Simulation summary

Crystal & Symmetry & System & measured & Functional & Volume [Å³ per atom] \\
\hline
NbTaNa$_2$O$_6$ & P4/mmm & biaxially strained by -2% in the (001) plane & - & PET-OMat-S (machine-learned potential) & 12.3 \\
tetragonal MnCuAs & - & biaxially strained by +3% in the (001) plane & - & MACE-MPA-0 (machine-learned potential) & 15.2 \\
HfZrGeSiO8 & I-4 & - & - & DFT (PBEsol) & 10.0 \\
NbTa$_2$HfN$_4$ & P$\bar{6}$m2 & biaxially strained by +2.4% in the (0001) plane & - & DFT (PBEsol) & 11.0 \\
ZnMnGeO$_4$ & Pnma & - & - & PBE+U & 12.2 \\
IrCu2 & I4/mmm & -0.5% biaxial strain in the (110) plane & - & DFT-LDA & 12.0 \\
NbZrN$_2$ & P$\bar{6}$m2 & under uniaxial strain of +4.5% in the [11$\bar{2}$0] direction & - & DFT (PBE) & 11.6 \\
ZnCd$_3$Te$_4$ & P3m1 & - & - & PET-OMat-S (machine-learned potential) & 34.6 \\
ScTaZnAs & Pmmn & - & - & PET-OMAD-S (machine-learned potential) & 18.2 \\
wurtzite ZnS & - & - & volume = 19.81 Å³/atom (diffraction) & DFT (PBE) & 20.2 \\
TiZrC$_2$ & P$\bar{6}$m2 & - & - & DFT (PBE) & 11.5 \\
MgSnO$_2$ & P4mm & pressurized to 4 GPa & - & PBE+D3(BJ) & 15.1 \\